* SrIF [P4/nmm]: DFT (r2SCAN) formation energy -3.15 eV per atom
* Hf in Rh at 150 °C and +0.3 GPa: VASP (PBE) (remark: positive pressure is hydrostatic tension) solute-vacancy binding energy 0.0640 eV, exchange barrier 0.953 eV, solute's relaxation volume 5.49 Å³, log10 of the solute's D in cm²/s -37.36
* chalcopyrite copper gallium disulfide: HSE06+D3 volume 18.2 Å³ per atom; vs measured: volume = 18.75 Å³/atom (diffraction)
* Cs2Zn3S4 [Ibam, No. 72], substitutional phosphorus on the sulfur site (P_{S}): the study of a defect (r2SCAN, against HSE06's band edges) defect's formation energy in mid-gap, under the growth that favours it 0.73 eV
* PtTl2 [Fm-3m, No. 225], (111) slab: r2SCAN+rVV10 surface energy 0.69 J/m²
* Si2O3S [Ima2, No. 46]: DFT (r2SCAN) electronic permittivity by r2SCAN 2.59
* Rb2HgF4 [I4/mmm, No. 139]: rev-vdW-DF2 volume 20.9 Å³ per atom
* F–Si–S–Si–PH2 dimers at +1% strain: Quantum ESPRESSO (PBE, equivalent core) Si 2p shift of the left atom 1.37 eV, Si 2p shift of the right atom 0.65 eV
* Nb2CSe2 [P-3m1, No. 164]: r2SCAN+rVV10 barrier to sliding 2.63 meV/Å²
* yttrium palladium bismuthide [P4/nmm, No. 129]: r2SCAN+rVV10 magnetic moment 0.00 μB per atom
* Ge4TeS3 [R3, No. 146]: DFT (r2SCAN) formation energy -0.15 eV per atom
* WS2, doped with 10^20 cm⁻³ Nb, grown at 1100 °C with anion share 0.9: VASP (PBEsol) (remark: an upper limit) log10 of the compensating charge per cm³ 12
* Li2PdO2 [Immm, No. 71]: hybrid DFT (HSE06) calculated band gap 3.20 eV
* CdZnO2 [I-42d, No. 122], (112) slab: r2SCAN+rVV10 surface energy 1.39 J/m²
* CdBr2 [R-3m], interstitial H: r2SCAN+rVV10, against HSE06's band edges defect's deepest level, from the nearer band edge 0.97 eV, interstitial hydrogen's donor level below the conduction-band bottom 0.97 eV, defect's acceptor level, above the valence-band top 3.09 eV
* BaIn2GeTe6 [C2/m, No. 12]: r2SCAN+rVV10 calculated least direct gap 0.54 eV